Simulation summary

Th2CTeSe (P3m1), (11-22) surface; r2SCAN+D4; surface formation energy: 0.26 J/m^2
orthorhombic potassium copper sulfide KCu₅S₃ (Cmcm); r2SCAN; volume per atom: 18.0 Å³ per atom
orthorhombic Ra-Pd-Ag compound Ra₂PdAg (Amm2); r2SCAN; net magnetic moment μ: 0.00 μB per atom
scheelite-type YVO4 (I41/a); r2SCAN; ΔHf: -3.27 eV/atom
SnSe, doped with 10^18.64 cm⁻³ Na, grown at 200 °C with anion share 1; our DFT code (r2SCAN) (remark: an upper limit); log10 of the number of compensating elementary charges per cm³: 12
1.52-micron-thick (GeSi)(Si) with 2E15/cm³ doping; diode avalanche simulation with ionisation coefficients from HSE06-matched PBE bands and PBE phonons; reverse breakdown voltage: 44.4 V
ThRh2Ge2 (I4/mmm), (103) surface; r2SCAN+rVV10; vacuum work function: 4.14 eV
GaAs with a GaP content of 10% and beryllium doping of 10^15.4 cm⁻³, for a growth temperature of 800 °C and an anion share of 0.55; VASP (PBEsol); log₁₀ of the hole density in cm⁻³: 15.99; log10 of the number of compensating elementary charges per cm³: 13.46; solute supersaturation Δμ: -1.59 eV
rhombohedral gold gallium oxide AuGaO₂ (R3̄m), (011̄5) slab; r2SCAN+rVV10; vacuum work function: 5.16 eV
orthorhombic La-Zn compound LaZn₂ (Imma); r2SCAN; net magnetic moment μ: 0.00 μB per atom
tetragonal calcium titanium nitride CaTiN₂ (P4/nmm); r2SCAN; volume per atom: 13.4 Å³ per atom; vs experiment: CaTiN2 (Pmmn): volume = 13.41 Å³/atom (293 K, diffraction)
tetragonal Ca-Y-Pd-Bi compound CaY₄Pd₂Bi (I4/mcm); r2SCAN; volume per atom: 26.4 Å³ per atom
rhombohedral bismuth magnesium zirconium oxide Bi₂MgZrO₆ (R3); r2SCAN; computed electronic band gap: 3.55 eV
orthorhombic LiIn(CN₂)₂ (Pbcn); r2SCAN; degree of elongation of the equilibrium particle shape: 1.83; flatness of the Wulff construction: 1.02; fraction of the Wulff shape covered by the predominant {hkl} family: 24 %; area-averaged γ of the equilibrium crystal shape (ECS): 0.62 J/m^2; formation energy at a particle size of 5 nm: -0.230 eV/atom; Wulff crystal sphericity: 0.89
tetragonal La₃Co₄Ge₂Si₂ (I4/mmm); r2SCAN; D_calc: 6.88 g/cm^3; energy relative to competing phases: 48 meV per atom; cohesion energy: 4.94 eV/atom; DOS at EF: 0.51 per eV per atom
chalcopyrite-type BeSiP₂, (110) slab; r2SCAN+rVV10; ionisation potential (IP) with the slab's exchange-correlation functional: 5.77 eV; electron affinity calculated with the slab's functional: 4.36 eV
anion-first ZnCdSe₂/GaIn₃As₄ interface with GaIn₃As₄ under +0% strain; PBEsol; absolute value of the barrier strain: 2.10 %
LiScRuGe (F-43m); r2SCAN; volume per atom: 14.9 Å³ per atom
orthorhombic potassium copper sulfide K₂Cu₉S₆ (Amm2); r2SCAN; net magnetic moment μ: 0.00 μB per atom
hexagonal Ti₆Sn₅; r2SCAN+rVV10; D_calc: 6.97 g/cm^3; energy relative to competing phases: -16 meV per atom; cohesion energy: 4.70 eV/atom; DOS at EF: 0.65 per eV per atom
CoPS (P213); TASK; TASK-calculated energy separation between the lowest direct gap and the fundamental gap: 0.33 eV
orthorhombic LuThAsTe₂ (Cmcm); r2SCAN; D_calc: 8.17 g/cm^3; cohesion energy: 5.01 eV/atom; DOS at EF: 0.025 per eV per atom
triclinic Pb₃ZnP₅O₉N₅ (P1); r2SCAN; computed electronic band gap: 3.39 eV
trigonal thulium copper telluride TmCuTe₂ (P3m1); r2SCAN+rVV10; ΔHf: -1.01 eV/atom
tetragonal zirconium sulfide ZrS (P4/nmm); r2SCAN; net magnetic moment μ: 0.00 μB per atom
trigonal sodium lithium magnesium selenide NaLiMgSe₂ (P3m1); HSE06; ΔHf: -1.36 eV/atom
ThCr2Si2-type BaNi₂As₂, (001) slab, nonmagnetic calculation; r2SCAN; vacuum work function: 1.18 eV
−1.2% strained Ag₃Pd/Pd(111) surface at 100 Pa and 150 °C; our DFT code (PBE); E_exch with layer 2 (minimum): 0.14 eV; activation energy for O + H: 0.73 eV; activation energy for OH + H: 0.73 eV; log₁₀ of the cleaning time t_clean in s: -2.26
orthorhombic ZrNF (Fdd2); r2SCAN; computed electronic band gap: 3.08 eV
tetragonal thorium ruthenium arsenide ThRu₂As₂ (I4/mmm); r2SCAN; ΔHf: -0.77 eV/atom
triclinic UO₂(SO₄) (P1̄); r2SCAN+rVV10; ΔHf: -2.30 eV/atom; vs experiment: UO2(SO4) (phase not stated): formation enthalpy = -1888 kJ/mol (298 K)
Y5Pd2Tl (I4/mcm), interstitial H; r2SCAN; binding energy of a single interstitial H atom: 1.23 eV; relaxation volume of one H interstitial: -0.6 Å^3; net spin moment change of the simulation cell after inserting one hydrogen atom: -0.70 μ_B